We ran WC on the (100) surface of NaZnSb [P4/nmm, #129] (11.0 Å film) and found that its conduction band minimum below the vacuum level is 3.28 eV.

When the (100) surface of SnSi2 [I-4m2] (4.1 Å film, hydrogen-capped) is calculated with DFT (PBEsol), the conduction band minimum below the vacuum level is 3.51 eV.

We ran DFT (r2SCAN) on Se$_{\mathrm{Sb}}$ in SrHfSb$_{2}$ [R$\bar{3}$m, #166] (1 in 14) and found that its lattice parameter along the a axis is 4.274 angstrom, its unit-cell parameter c is 22.51 angstrom, its mean dopant–neighbour distance over the 6 closest atoms is 3.075 angstrom and its per-atom volume change ΔV/V$_{0}$ is -1.418 %.

We ran DFT (PBE) on the (010) surface of NbW4 [Fmmm] (9.0 Å film) (remark: doubtful: it includes the strain energy of another functional's geometry) and found that its surface energy is 3.21 J/m^2.

When the (11$\bar{2}$0) surface of LuCoTeSe [P3m1, #156] (5.6 Å film) is calculated with DFT (LDA), the surface energy is 1.06 J/m^2.

When Al$_{6}$P$_{5}$As [P$\bar{4}$m2, #115] is calculated with hybrid DFT (HSE06), the calculated largest energy gap near the Fermi level is 2.121 eV and the calculated E$_{gap}$ (HOMO-LUMO) is 2.121 eV.

We ran DFT (PBE) on Vac$_{\mathrm{Hg}}^{0}$ in A15 Ti$_{3}$Hg (32-atom cell, Ti-rich) and found that its formation energy E$_{f}$ is 2.91 eV.

We ran DFT (PBEsol) on a neutral Sn vacancy (site 2 of 2) in GeSn3Si2N8 [C2] (28-atom cell) and found that its calculated largest energy gap near the Fermi level is 0.470 eV and its calculated E$_{gap}$ (HOMO-LUMO) is 0.000 eV.

When a freestanding sheet of SnPt$_{2}$SSe$_{5}$ [Cm, #8] (2 layers) is calculated with PBE+D3(BJ) (remark: doubtful), the conduction band minimum below the vacuum level is 4.78 eV.

When the (001) surface of rock-salt HfN [Fm-3m] (6.8 Å film) is calculated with DFT (PBE), the surface energy is 1.45 J/m^2.

When the (0001) surface of SrCd$_{2}$P$_{2}$ [P$\bar{3}$m1, #164] (7.3 Å film) is calculated with DFT (PBE), the calculated energy band gap is 0.71 eV. Experiment gives SrCd2P2 (P-3m1) a band gap of 1.29 eV (a direct gap, at 298 K, by photoluminescence, on a powder).

We ran DFT (PBEsol) on the (11$\bar{2}$0) surface of ScGaMgO$_{4}$ [R3m, #160] (5.0 Å film) (remark: doubtful: it includes the strain energy of another functional's geometry) and found that its surface energy is 1.42 J/m^2.